Q: What does SCAN, Reuss's bound, as under hydrostatic pressure give for CsTi3Bi5 (P6/mmm)?
A: The incompressibility is 18 GPa.

Task: estimate the PBE result for B2 MgY (Pm-3m).
Answer: incompressibility 41 GPa
In the lab, it shows a bulk modulus of 42 GPa (Voigt average from measured stiffnesses).

Q: What does rVV10 give for cubic NaBrO3 (sodium bromate) (P213)?
A: The incompressibility is 35 GPa.
In the lab, it shows a bulk modulus of 30.8 GPa (298 K, adiabatic).

Task: estimate the PBE result for rock-salt HfN (Fm-3m).
Answer: incompressibility 265 GPa
In experiments on it, the bulk modulus is 306 GPa (rock salt).

Q: What does BEEF-vdW give for cubic lutetium oxide?
A: The incompressibility is 145 GPa.
Measurements on it find a bulk modulus of 161 GPa (powder, sonic resonance).

Q: What does PBEsol give for bixbyite indium oxide?
A: The incompressibility is 159 GPa.
As measured, it has a bulk modulus of 178.9 GPa (cubic).

Task: estimate the PBEsol, Reuss's bound at 300 K, on the crystal relaxed again in that result for tetragonal HoVO4 (holmium orthovanadate) (I41/amd).
Answer: incompressibility 138 GPa
In the lab, it shows a bulk modulus of 143 GPa (powder, high-pressure X-ray diffraction in argon).

Q: What does vdW-DF3-opt2 give for cubic barium titanate (Pm-3m)?
A: The incompressibility is 175 GPa.
When BaTiO3 (Pm-3m) is measured, the bulk modulus is 200 GPa (cubic perovskite).

Task: estimate the LDA result for hexagonal Be (beryllium) (P63/mmc).
Answer: incompressibility 132 GPa
When it is measured, the bulk modulus is 115 GPa (hcp).

Task: estimate the r2SCAN0 result for cubic ScF3 (scandium fluoride) (Pm-3m).
Answer: incompressibility 103 GPa
In the lab, it shows a bulk modulus of 61 GPa (290 K, neutron powder diffraction).

Task: estimate the rVV10 result for bertrandite (Be4H2O9Si2).
Answer: incompressibility 74 GPa
Measurements on it find a bulk modulus of 72 GPa (bertrandite, high-pressure X-ray diffraction).

Q: What does optB86b-vdW give for niobium tin carbide MAX phase (P63/mmc)?
A: The incompressibility is 169 GPa.
As measured, Nb2SnC (P63/mmc) has a bulk modulus of 180 GPa (211 MAX phase, hexagonal, powder, 300 K, high-pressure synchrotron XRD in DAC).

Q: What does revPBE give for Gd3Ga5O12 garnet?
A: The incompressibility is 141 GPa.
As measured, Gd3Ga5O12 (Ia-3d) has a bulk modulus of 172 GPa (garnet, single crystal, 298 K, from single-crystal stiffnesses).

Q: What does r2SCAN+D4 give for tetragonal LuNi2B2C (lutetium nickel borocarbide) (I4/mmm)?
A: The incompressibility is 208 GPa.

Task: estimate the r²SCAN result for tetragonal Mn7O12Si (I41/acd).
Answer: incompressibility 188 GPa

Q: What does optB86b-vdW give for sillenite-type Bi12O20Ti?
A: The incompressibility is 61 GPa.

Task: estimate the RPBE result for CsCl-type CsBr (Pm-3m).
Answer: incompressibility 8 GPa
Experimentally, it has a bulk modulus of 15.93 GPa (CsCl structure, 298 K, from single-crystal elastic constants).

Q: What does r2SCAN0 give for fluorite CdF2 (Fm-3m)?
A: The incompressibility is 118 GPa.
Experiment gives it a bulk modulus of 105.4 GPa (fluorite, 295 K, adiabatic, ultrasonic pulse).

Q: What does vdW-DF2 give for InP (indium phosphide)?
A: The incompressibility is 47 GPa.
When it is measured, the bulk modulus is 71 GPa (cubic).

Task: estimate the RPA result for normal spinel magnesium aluminate (r2SCAN-optimized structure).
Answer: incompressibility 203 GPa
When it is measured, the bulk modulus is 195 GPa (cubic, polycrystal, 293 K).

Task: estimate the HSEsol result for GaN (gallium nitride).
Answer: incompressibility 210 GPa
Experiment gives it a bulk modulus of 210 GPa (isotropic average of measured elastic constants).

Task: estimate the vdW-DF3-opt2 result for orthorhombic SmAlO3 (samarium aluminate) (Pnma).
Answer: incompressibility 191 GPa
Experiment gives it a bulk modulus of 198 GPa (orthorhombic perovskite, Brillouin scattering).

Task: estimate the HSE06+D3 result for YAG (YAG).
Answer: incompressibility 196 GPa
In experiments on it, the bulk modulus is 180 GPa.

Task: estimate the optB86b-vdW result for orthorhombic cesium lead bromide (Pnma) (remark: it relaxed far from the starting structure).
Answer: incompressibility 18 GPa
Experimentally, CsPbBr3 (Pnma) has a bulk modulus of 17.5 GPa (orthorhombic perovskite, 300 K, high-pressure synchrotron powder XRD).

Task: estimate the PBE result for tetragonal barium tungstate.
Answer: incompressibility 55 GPa
Experimentally, it has a bulk modulus of 57 GPa (scheelite, powder x-ray diffraction under pressure).

Q: What does PBEsol, Reuss's bound, as under hydrostatic pressure give for delafossite palladium cobaltate (R-3m)?
A: The incompressibility is 226 GPa.
In experiments on it, the bulk modulus is 224 GPa (3-layer polytype, powder, high-pressure XRD to 10 GPa).

Task: estimate the rVV10 result for karelianite (vanadium sesquioxide).
Answer: incompressibility 207 GPa
In experiments on it, the bulk modulus is 168.3 GPa (α-Al2O3 type (trigonal), single crystal, 273 K, adiabatic, Hill average, ultrasonic pulse).

Q: What does PBEsol give for orthorhombic FeOCl (iron oxychloride) (Pmmn)?
A: The incompressibility is 24 GPa.
In experiments on it, the bulk modulus is 45 GPa (FeOCl type, 6 K, XRD equation of state).

Q: What does BLYP give for orthorhombic BaMnF4 (barium manganese fluoride) (Cmc21)?
A: The incompressibility is 51 GPa.

Q: What does vdW-DF2 give for PrFe4P12 (Im-3)?
A: The incompressibility is 113 GPa.

Task: estimate the r2SCAN0 result for cubic strontium chloride.
Answer: incompressibility 38 GPa
In the lab, it shows a bulk modulus of 33.5 GPa (fluorite, 300 K, adiabatic, from single-crystal constants, pulse ultrasonic elastic constants).

Q: What does rev-vdW-DF2 give for brownmillerite-type dicalcium ferrite?
A: The incompressibility is 127 GPa.